Computed values

zinc-blende GaSb (space group F-43m, No. 216) | PBE | shear modulus (VRH average) 28.35 GPa | E_VRH 70.24 GPa | second-order elastic constant C11 71.82 GPa | second-order elastic constant C12 31.36 GPa | second-order elastic constant C44 35.53 GPa | Poisson's ratio (Voigt–Reuss–Hill average) 0.239 [measured: shear modulus = 35.4 GPa (zincblende, isotropic polycrystal average), Young's modulus = 85 GPa (polycrystal, 298 K), C11 = 88.5 GPa (cubic, 298 K), C12 = 40.33 GPa (298 K, ultrasonic wave velocities), C44 = 43.3 GPa (cubic, 298 K), Poisson's ratio = 0.31 (zincblende)]
Sr2PbGeO6 (space group Fm-3m) | SevenNet-l3i5 (machine-learned potential) | shear modulus (VRH average) 66.97 GPa | E_VRH 171.1 GPa | second-order elastic constant C11 236.3 GPa | second-order elastic constant C12 74.44 GPa | second-order elastic constant C44 58.99 GPa | Poisson's ratio (Voigt–Reuss–Hill average) 0.278
CoFe (space group P-6m2, No. 187) | EAM (force field) | shear modulus (VRH average) 41.62 GPa | E_VRH 114.7 GPa | second-order elastic constant C11 206.9 GPa | second-order elastic constant C12 162.2 GPa | second-order elastic constant C13 89.12 GPa | second-order elastic constant C33 311.0 GPa
AlBiInP (space group R3m, No. 160) | PET-MAD-S 1.6 (machine-learned potential) | shear modulus (VRH average) 22.58 GPa | E_VRH 59.09 GPa | second-order elastic constant C11 77.22 GPa | second-order elastic constant C12 34.85 GPa | second-order elastic constant C13 34.21 GPa | second-order elastic constant C33 106.6 GPa
CaMg2Bi2 (space group P-3m1) | WC | shear modulus (VRH average) 24.49 GPa | E_VRH 60.64 GPa | second-order elastic constant C11 73.55 GPa | second-order elastic constant C12 26.71 GPa | second-order elastic constant C13 21.81 GPa
As2Hg3 (space group Pn-3m, No. 224) | PET-MAD-S 1.6 (machine-learned potential) | shear modulus (VRH average) 6.92 GPa | E_VRH 19.85 GPa | second-order elastic constant C11 56.52 GPa | second-order elastic constant C12 46.19 GPa | second-order elastic constant C44 8.42 GPa
RuSe2 (space group Pnnm, No. 58), same cell size and shape as FeSe2 | PBE | shear modulus (VRH average) 93.53 GPa | E_VRH 245.3 GPa | Poisson's ratio (Voigt–Reuss–Hill average) 0.311 | longitudinal wave velocity of the polycrystalline aggregate 6.348 km s⁻¹ | transverse wave speed cT in a polycrystalline solid 3.323 km s⁻¹
marcasite-type FeP2 (space group Pnnm, No. 58) | PET-MAD-S 1.6+D3(BJ) (machine-learned potential) | shear modulus (VRH average) 140.9 GPa | E_VRH 333.4 GPa | Poisson's ratio (Voigt–Reuss–Hill average) 0.183 | longitudinal wave velocity of the polycrystalline aggregate 8.284 km s⁻¹ | transverse wave speed cT in a polycrystalline solid 5.162 km s⁻¹ | Debye characteristic temperature from elastic data 733.1 K
AsIn4PSb2 (space group I-4, No. 82) | MACE-MPA-0 (machine-learned potential) | shear modulus (VRH average) 18.44 GPa | E_VRH 48.80 GPa | second-order elastic constant C11 60.42 GPa | second-order elastic constant C12 39.16 GPa | second-order elastic constant C13 38.79 GPa | second-order elastic constant C33 59.32 GPa
rock-salt ScN (space group Fm-3m) | vdW-DF2 | shear modulus (VRH average) 140.8 GPa | E_VRH 333.6 GPa | second-order elastic constant C11 335.4 GPa | second-order elastic constant C12 97.00 GPa | second-order elastic constant C44 157.3 GPa
HgZn2SeTe2 (space group I-4m2) | Stillinger-Weber (force field) | shear modulus (VRH average) 20.65 GPa | E_VRH 55.19 GPa | second-order elastic constant C11 76.33 GPa | second-order elastic constant C12 39.39 GPa | second-order elastic constant C13 48.35 GPa | second-order elastic constant C33 82.57 GPa
As3Ga2In4N3 (space group Cm, No. 8) | PET-OMAD-S (machine-learned potential) | shear modulus (VRH average) 30.08 GPa | E_VRH 80.64 GPa | Poisson's ratio (Voigt–Reuss–Hill average) 0.340 | longitudinal wave velocity of the polycrystalline aggregate 4.494 km s⁻¹ | transverse wave speed cT in a polycrystalline solid 2.211 km s⁻¹ | Debye characteristic temperature from elastic data 274.8 K
GePb5Sn2 (space group Pmm2, No. 25) | PET-OMAD-S (machine-learned potential) | shear modulus (VRH average) 11.45 GPa | E_VRH 30.87 GPa
GaIn2Sb3 (space group P3m1, No. 156) | PBE | shear modulus (VRH average) 20.32 GPa | E_VRH 51.83 GPa | second-order elastic constant C11 68.21 GPa | second-order elastic constant C12 25.30 GPa | second-order elastic constant C13 21.41 GPa | second-order elastic constant C33 73.64 GPa
H3KMn (space group Pm-3m, No. 221) | SevenNet-0 (machine-learned potential) | shear modulus (VRH average) 22.68 GPa | E_VRH 56.82 GPa | ω_max(Γ) of the simulation cell 774.2 cm^-1 | Poisson's ratio (Voigt–Reuss–Hill average) 0.253 | longitudinal wave velocity of the polycrystalline aggregate 4.915 km s⁻¹ | transverse wave speed cT in a polycrystalline solid 2.828 km s⁻¹
Fe (space group Fm-3m, No. 225) | PET-OMat-S (machine-learned potential) | shear modulus (VRH average) 99.93 GPa | E_VRH 229.5 GPa | second-order elastic constant C11 168.7 GPa | second-order elastic constant C12 78.71 GPa | second-order elastic constant C44 169.1 GPa | Poisson's ratio (Voigt–Reuss–Hill average) 0.148 [measured: Fe (Im-3m): Poisson's ratio = 0.29 (Armco iron); Fe (bcc, Im-3m): Young's modulus = 197 GPa; Fe (α, Im-3m): shear modulus = 82 GPa (293 K)]
LiRu2W (space group Fm-3m, No. 225) | MACE-MPA-0 (machine-learned potential) | shear modulus (VRH average) 95.42 GPa | E_VRH 252.6 GPa | second-order elastic constant C11 363.3 GPa | second-order elastic constant C12 176.5 GPa | second-order elastic constant C44 96.81 GPa | Poisson's ratio (Voigt–Reuss–Hill average) 0.324
Pt4CuAl3 (space group P3m1) | MACE-MPA-0 (machine-learned potential) | shear modulus (VRH average) 48.84 GPa | E_VRH 133.5 GPa | second-order elastic constant C11 198.7 GPa | second-order elastic constant C12 131.8 GPa | second-order elastic constant C13 140.6 GPa | second-order elastic constant C33 317.0 GPa
AuNiPdSn (space group P3m1, No. 156) | PET-OMat-S (machine-learned potential) | shear modulus (VRH average) 16.48 GPa | E_VRH 46.81 GPa | second-order elastic constant C11 108.1 GPa | second-order elastic constant C12 93.75 GPa | second-order elastic constant C13 76.50 GPa | second-order elastic constant C33 187.1 GPa
AgIrMo4Pt2 (space group Pmm2, No. 25) | MACE-MPA-0 (machine-learned potential) | shear modulus (VRH average) 106.5 GPa | E_VRH 282.3 GPa | Poisson's ratio (Voigt–Reuss–Hill average) 0.326 | longitudinal wave velocity of the polycrystalline aggregate 5.337 km s⁻¹ | transverse wave speed cT in a polycrystalline solid 2.713 km s⁻¹ | Debye characteristic temperature from elastic data 363.8 K
B2PN (space group P-4m2) | PET-OMAD-S (machine-learned potential) | shear modulus (VRH average) 188.5 GPa | E_VRH 441.6 GPa | second-order elastic constant C11 440.9 GPa | second-order elastic constant C12 60.19 GPa | second-order elastic constant C13 133.9 GPa | second-order elastic constant C33 491.8 GPa
AlB2GaN4 (space group P-42m, No. 111) | PBEsol | shear modulus (VRH average) 180.0 GPa | E_VRH 440.8 GPa | second-order elastic constant C11 407.2 GPa | second-order elastic constant C12 189.8 GPa | second-order elastic constant C13 174.7 GPa
CaPbHf2O6 (space group P4/mmm) | SevenNet-l3i5 (machine-learned potential) | shear modulus (VRH average) 83.21 GPa | E_VRH 214.0 GPa | second-order elastic constant C11 334.4 GPa | second-order elastic constant C12 81.88 GPa | second-order elastic constant C13 83.18 GPa | second-order elastic constant C33 335.0 GPa
Al5BiP4 (space group I-4, No. 82) | GFN1-xTB (tight binding) | shear modulus (VRH average) 28.46 GPa | E_VRH 73.46 GPa | second-order elastic constant C11 90.55 GPa | second-order elastic constant C12 39.49 GPa | second-order elastic constant C13 45.68 GPa | second-order elastic constant C33 84.07 GPa